DFT results

L12 Pd₃Sn, on the lattice of Pd3Pb
functional: DFT-PBEsol
GH: 54.80 GPa
Young's modulus E in the Hill approximation: 145.1 GPa
c11: 194.3 GPa
c12: 108.8 GPa
c44: 64.68 GPa
ν (Hill average): 0.324

SnO2 [I-42d]
functional: DFT-PBEsol
atomic volume: 21.9 A^3/atom
lab value: SnO2 (P42/mnm): volume = 11.91 Å³/atom (diffraction)